Na5MnZr2F15 (Cmcm): calculated and measured properties

Volume
- calculated, r2SCAN+U: 13.02 Å³/atom
- experiment: 13.16 Å³/atom (292 K, diffraction)